| formula | space group | case | method | remark | result | measured |
|---|---|---|---|---|---|---|
| Hf2ZrRuN4 | Pmmm | same cell size and shape as Hf2TiRuN4 | PBE | - | density of states within about 0.2 eV of the Fermi level 0.344 states/eV per atom | - |
| RbMoRuAs2 | I-4m2 | ε_[110] = +1.6%, uniaxial | AM05 | - | density of states within about 0.2 eV of the Fermi level 0.625 states/eV per atom | - |
| BaGeCO | P3m1 | on the lattice of PbGeCO | r2SCAN | - | density of states within about 0.2 eV of the Fermi level 0.988 states/eV per atom; mean Fermi velocity 2.233 10⁵ m/s | - |
| W3Ti | Cmmm | same cell size and shape as W3Mo | WC | - | density of states within about 0.2 eV of the Fermi level 0.770 states/eV per atom; mean Fermi velocity 4.708 10⁵ m/s | - |
| FePtPd2 | Fm-3m | at a pressure of 2 GPa | WC | - | density of states within about 0.2 eV of the Fermi level 0.821 states/eV per atom; mean Fermi velocity 3.036 10⁵ m/s; spin polarisation near the Fermi level -18.45 %; largest spin moment on one atom 3.126 μB | - |
| Ge3Si2C3 | P3m1 | - | PBE | - | density of states within about 0.2 eV of the Fermi level 0.266 states/eV per atom | - |
| ordered Ta0.2Nb0.8N | Cm | +3% equibiaxial strain in (001) | rev-vdW-DF2 | - | density of states within about 0.2 eV of the Fermi level 0.091 states/eV per atom | - |
| ScLaBiTiO6 | R3 | - | BLYP | - | density of states within about 0.2 eV of the Fermi level 0.298 states/eV per atom | - |
| TaW2N3 | R32 | (0001) biaxial strain, ε_∥ = +3%, ε_⊥ = 0 | PBEsol | - | density of states within about 0.2 eV of the Fermi level 0.491 states/eV per atom; energy relative to the unstrained cell 46.30 meV/atom; mean in-plane stress, positive in tension 22.54 GPa | - |
| Hf4Ta | P-3m1 | at a pressure of 0.5 GPa | r2SCAN | - | density of states within about 0.2 eV of the Fermi level 0.960 states/eV per atom | - |
| rock-salt TiC | - | at a pressure of 2 GPa | PBEsol | - | density of states within about 0.2 eV of the Fermi level 0.152 states/eV per atom; mean Fermi velocity 5.615 10⁵ m/s | - |
| ordered Hf0.5Ti0.5Si | Pmmm | - | PBE | - | density of states within about 0.2 eV of the Fermi level 0.513 states/eV per atom | - |
| La2AgZnSb4 | P-4m2 | -1% equibiaxial strain in (001) | PBE | - | density of states within about 0.2 eV of the Fermi level 0.211 states/eV per atom; energy relative to the unstrained cell 1.902 meV/atom; mean in-plane stress, positive in tension -1.043 GPa | - |
| Mn3Ni3Ge2 | Amm2 | - | PW91 | - | density of states within about 0.2 eV of the Fermi level 0.934 states/eV per atom; spin polarisation near the Fermi level -10.67 %; largest spin moment on one atom 2.181 μB | - |
| Ti3Mo3Al4 | Amm2 | +3.38% shear deformation between [001] and [100] | optB88-vdW | - | density of states within about 0.2 eV of the Fermi level 0.466 states/eV per atom; energy relative to the unstrained cell 6.374 meV/atom; shear stress 3.812 GPa | - |
| Mg2CdSn2S5 | I4/mmm | - | WC | - | density of states within about 0.2 eV of the Fermi level 0.157 states/eV per atom | - |
| CrB-type CaSi | Cmcm | - | PBEsol | - | density of states within about 0.2 eV of the Fermi level 0.464 states/eV per atom; melting point 1531 K | melting point 1597 K (handbook value) |
| ordered Cu3Sn0.5Ge0.5 | Pmm2 | ε_[001] = +3%, uniaxial | PBE | - | density of states within about 0.2 eV of the Fermi level 0.293 states/eV per atom; uniaxial stress, positive in tension 1.946 GPa | - |
| Ta2Co | I4/mcm | +2% biaxial strain in the (001) plane | PBE | - | density of states within about 0.2 eV of the Fermi level 0.915 states/eV per atom; energy relative to the unstrained cell 15.01 meV/atom; mean in-plane stress, positive in tension 7.406 GPa | - |
| TaVWN3 | Amm2 | at a pressure of 1.5 GPa | optB86b-vdW | - | density of states within about 0.2 eV of the Fermi level 0.415 states/eV per atom | - |
| ReC2 | P6_3/mmc | same cell size and shape as ReB2 | SCAN | - | density of states within about 0.2 eV of the Fermi level 0.531 states/eV per atom | - |
| PbNi2O3 | Cmmm | at a pressure of 2 GPa | LDA | - | density of states within about 0.2 eV of the Fermi level 0.663 states/eV per atom; spin polarisation near the Fermi level -22.04 %; largest spin moment on one atom 0.173 μB | - |
| ordered In0.6Ga0.4Sb | R3m | -0.75% equibiaxial strain in (0001) | PBEsol | doubtful | density of states within about 0.2 eV of the Fermi level 0.029 states/eV per atom | - |
| YAg | Cmcm | on the lattice of CaAg | PW91 | - | density of states within about 0.2 eV of the Fermi level 1.123 states/eV per atom; mean Fermi velocity 3.049 10⁵ m/s | - |
| ordered CrHf0.5Ti0.5N2 | P2/m | +2.4% shear deformation between [100] and [010] | PBE | - | density of states within about 0.2 eV of the Fermi level 0.256 states/eV per atom; spin polarisation near the Fermi level -69.85 %; largest spin moment on one atom 2.330 μB; energy relative to the unstrained cell 2.866 meV/atom; shear stress 3.939 GPa | - |
| Hf2TiSe6 | - | sheet, uniaxially strained in-plane by -2%, normal to a shortest lattice vector | PBEsol | doubtful | density of states within about 0.2 eV of the Fermi level 0.159 states/eV per atom | - |
| NbWO4 | I-4m2 | (001) biaxial strain, ε_∥ = +2.4%, ε_⊥ = 0 | PBE | - | density of states within about 0.2 eV of the Fermi level 0.283 states/eV per atom; energy relative to the unstrained cell 28.12 meV/atom; mean in-plane stress, positive in tension 15.63 GPa | - |
| RuMnO4 | Cmmm | - | PW91 | doubtful | density of states within about 0.2 eV of the Fermi level 0.485 states/eV per atom; spin polarisation near the Fermi level 22.34 %; largest spin moment on one atom 2.336 μB | - |
| PtPdSi2 | Pmn21 | -1% biaxial strain in the (001) plane | PBE | - | density of states within about 0.2 eV of the Fermi level 0.246 states/eV per atom; energy relative to the unstrained cell 2.302 meV/atom; mean in-plane stress, positive in tension -2.475 GPa | - |
| Si3C | P-4m2 | +3.6% biaxial strain in the (001) plane, other dimensions held | r2SCAN | - | density of states within about 0.2 eV of the Fermi level 0.051 states/eV per atom; energy relative to the unstrained cell 33.42 meV/atom; mean in-plane stress, positive in tension 9.523 GPa | - |
| ZrTa2NbN4 | Cmmm | at a pressure of 1.5 GPa | rSCAN | - | density of states within about 0.2 eV of the Fermi level 0.370 states/eV per atom | - |
| Cu3In | Pm-3m | - | PBE | - | density of states within about 0.2 eV of the Fermi level 0.295 states/eV per atom; mean Fermi velocity 11.56 10⁵ m/s; shear modulus (Hill average) 35.18 GPa; Young's modulus (Hill average) 95.34 GPa; elastic constant C11 131.4 GPa; elastic constant C12 98.63 GPa | - |